Simulation summary

compound  symmetry  case  functional  volume per atom [Å^3/atom]  measured
C15 PuNi2  Fd-3m  -  PBEsol  14.2  volume = 15.29 Å³/atom (diffraction)
Na₂ScBiSe₂S₂  P2/m  -  PBEsol  23.1  -
rhombohedral NiLa2MnO6  R-3  -  r2SCAN  11.5  -
CdZrSi₂O₇  C2  -  PBEsol  12.4  -
RuNiCu₅Al  Pmm2  8 GPa  r2SCAN  11.5  -
Cu2GeSe3  Cc  -  r2SCAN  21.6  volume = 21.48 Å³/atom (293 K, diffraction)
Ba₂Sr₂Zn  I4/mmm  uniaxial [100] strain of +1.5%  AM05  40.6  -
Fe₆Cu₃PdNi₂  P4/mmm  (001) biaxial strain, ε = -2.25%  PET-OMat-S (machine-learned potential)  11.8  -
Sr₄AsBr₅  C2/m  -  mBEEF  37.4  -
Cs2CeBr6  P-3m1  -  HSE06  40.0  -
PdPt₂NiGe₂  P3m1  1.5 GPa  PBEsol  14.6  -
ordered Cd₀.₂Mg₀.₈S₀.₄Se₀.₆  Imm2  -  r2SCAN+rVV10  25.0  -